First-principles data

MoNiGa (I4mm), same cell size and shape as TaNiGa by r2SCAN => mean distance to the closest neighbouring atom 2.551 Å, mean bond length between the Mo site and its 14 nearest neighbours 2.842 Å
AuCuIn2O4 (P-6m2), at 4 GPa by vdW-DF3-opt2 (remark: doubtful: the gap is so narrow that the bands may be crossed or inverted) => calculated minimum vertical band gap 0.719 eV
GaAlBSb3 (Imm2) by r2SCAN (remark: doubtful: the gap is so narrow that the bands may be inverted) => hole eff. mass (directional harmonic avg.) 0.111 m0
InO (I4/mmm), +1% biaxial strain in the (001) plane by LDA => strain energy 1.832 meV per atom, mean in-plane stress (negative in compression) 1.856 GPa
ordered Mg0.6Zn0.2Cd0.2 (Imm2), 2 GPa by r2SCAN (remark: without LO-TO splitting) => top zone-centre optical mode 296 cm-1
Ga2Al2BAs5 (R3m) by r2SCAN+rVV10 => hole eff. mass (directional harmonic avg.) 0.154 m0
RuNi (P3m1) by HSE06 (remark: doubtful: it includes the strain energy of another functional's geometry) => enthalpy of formation 0.3 eV/atom
Mg3HfTi2Zr3Pd3 (Cmm2) by PBEsol (remark: doubtful: it relaxed to a cell whose proportions differ from the given one's by over 8%) => density of electronic states g(E) within roughly 0.4 eV on either side of the Fermi level 0.651 states/eV per atom, G_H 41.04 GPa, Hill Young's modulus E_H 107.4 GPa, highest zone-center phonon frequency of the computed cell 270.1 cm-1, alloy formation enthalpy from the P4mm parent compounds MgHfZrPd and MgTiZrPd 9.004 meV per atom, polycrystalline Poisson's ratio ν (Hill average) 0.309
Sr2IrRhIn4 (Amm2) by PBEsol (remark: without LO-TO splitting) => top zone-centre optical mode 161 cm-1
BaCdBiBr (R-3m) by PET-OMAD-S (machine-learned potential) => compression modulus 30 GPa
Sc2NiAg (P4/mmm) by rSCAN => density of electronic states g(E) within roughly 0.2 eV on either side of the Fermi level 0.730 states/eV per atom, Fermi velocity averaged over the Fermi surface 4.637 10⁵ m/s
Ta3Mo3Pt2 (R32) by AM05 => density of electronic states g(E) within roughly 0.2 eV on either side of the Fermi level 1.030 states/eV per atom
HfNbCu (P4/nmm) by PBEsol => V/N 17 Å³ per atom
MgTiCu4In2 (P4/mmm) by LDA => density of electronic states g(E) within roughly 0.2 eV on either side of the Fermi level 0.350 states/eV per atom
Cs5NaH4F2 (Cmmm) by r2SCAN => mean high-frequency relative permittivity 2.637, long-wavelength refractive index n_∞ averaged over polarisation directions 1.624
In2Ga3AsP4 (Imm2) by r2SCAN => calculated minimum vertical band gap 1.208 eV
BaCu4Sb2 (Cmmm) by HSE06 => frequency of the lowest Γ-point optical mode (negative values denote imaginary frequencies) -37.86 cm-1
CsCaSbCl6 (P312) by PBEsol+D3(BJ) => mean high-frequency relative permittivity 2.841, long-wavelength refractive index n_∞ averaged over polarisation directions 1.685, linear birefringence (e-ray index minus o-ray index) -0.120
ZrTi3Si4 (Pm) by optB88-vdW => V/N 16 Å³ per atom
ScInY2N4 (C2/m) by HISS => Debye temperature Θ_D from the average sound velocity 617.3 K
LiLuC2O6 (R-3) by LDA => V/N 10 Å³ per atom
HfPt2Cu (P4/mmm) by optB88-vdW => V/N 16 Å³ per atom
trigonal BaSi2 (P-3m1) by MACE-MPA-0 (machine-learned potential) => V/N 26 Å³ per atom [experiment: volume 25.20 Å³/atom (diffraction)]
Na3SbSe4 (I-42m) by PBEsol => V/N 33 Å³ per atom [experiment: Na3SbSe4 (I-43m): volume 26.38 Å³/atom (diffraction)]